{"compound": "cadmium mercury zinc sulfide (CdHgZn2S4)", "space_group": "R3m, #160", "method": "PBEsol+U", "electron effective mass [electron masses]": 0.12}
{"compound": "intermetallic Nb2TaMo", "space_group": "C2/m, #12", "system": "lattice fixed to that of Nb2WMo", "method": "DFT (LDA)", "density of states within about 0.2 eV of the Fermi level [states/eV per atom]": 1.061, "mean Fermi velocity [10⁵ m/s]": 5.658}
{"compound": "RbAlSe2", "space_group": "R-3m", "method": "BEEF-vdW", "lowest optical phonon at the zone centre (negative if imaginary) [cm⁻¹]": 67.55}
{"compound": "magnesium aluminate spinel", "system": "[111] axis strained uniaxially by +2.4%", "method": "DFT (LDA)", "theoretical smallest direct gap [eV]": 5.085}
{"compound": "Ba3Mg2Cu2Bi4", "space_group": "P-3m1", "method": "DFT (PBEsol)", "formation energy [eV per atom]": -0.59}
{"compound": "A15 Mo3Ge", "method": "DFT (PBEsol)", "Poisson's ratio (Hill average)": 0.287, "longitudinal speed of sound in a polycrystal [km/s]": 6.513, "transverse speed of sound in a polycrystal [km/s]": 3.559, "elastic Debye temperature [K]": 481.1, "measured": "Debye temperature = 510 K (polycrystal, calorimetric, low-temperature specific heat)"}
{"compound": "intermetallic NbNi2", "space_group": "Immm, #71", "method": "LAK", "density of states within about 0.2 eV of the Fermi level [states/eV per atom]": 0.680, "mean Fermi velocity [10⁵ m/s]": 3.750}
{"compound": "intermetallic Mo2Ru3Ni", "space_group": "P-6m2, #187", "method": "HSEsol", "magnetic moment [μB per atom]": 0.14}
{"compound": "γ-titanium aluminide", "method": "HISS", "remark": "without LO-TO splitting", "highest zone-center phonon [cm⁻¹]": 307}
{"compound": "Ba2MgO3", "space_group": "P-3m1", "method": "PBE0", "theoretical smallest direct gap [eV]": 4.452}
{"compound": "AlIn3N2PAs", "space_group": "Pm", "method": "hybrid DFT (HSE06)", "volume [Å³ per atom]": 19.1}
{"compound": "Ta3NbS8", "space_group": "R-3m", "method": "DFT (LDA)", "density of states within about 0.4 eV of the Fermi level [states/eV per atom]": 0.475}